Simulation summary

- dicalcium cuprate in Pmmm, orthorhombic: r2SCAN volume 12 Å³ per atom; vs experimental value: Ca2CuO3 (Immm): volume = 12.56 Å³/atom (diffraction)
- Ra$_2$PdTeO$_6$ in C2/m, monoclinic: r2SCAN volume 16 Å³ per atom
- PSO$_2$F$_5$ in P1, triclinic: r2SCAN+D4 volume 14 Å³ per atom
- Mn2Fe8Co7B2 in Cmmm: PBE volume 11 Å³ per atom